Calculated properties

skutterudite iridium triarsenide; DFT (PBE); volume: 19.8 Å³/atom; vs measured: volume 18.97 Å³/atom (diffraction)
AgRuF<sub>6</sub> in P4<sub>2</sub>/mcm, tetragonal; r²SCAN+rVV10; density: 5.00 g/cm³; energy above competing phases: -70 meV/atom; cohesive energy: 3.75 eV/atom
NdBr<sub>2</sub>F in P6<sub>3</sub>/mmc, hexagonal; r²SCAN+rVV10 (remark: 4f moments left out); net moment: 0.00 μB/atom
Na2EuHg2 in P-3m1; DFT (PBE); energy of formation: -0.27 eV/atom
Li<sub>2</sub>TiCl<sub>6</sub> in R-3, rhombohedral; r²SCAN+rVV10; volume: 20.9 Å³/atom
Cs<sub>5</sub>IBr<sub>4</sub> in C2/m, monoclinic; rev-vdW-DF2; volume: 40.6 Å³/atom
wurtzite aluminium nitride in P6<sub>3</sub>mc, hexagonal; DFT (PBE); volume: 10.7 Å³/atom; vs measured: volume 10.43 Å³/atom (diffraction)
NiRuSb6 in C2/m; r2SCAN meta-GGA; volume: 24.6 Å³/atom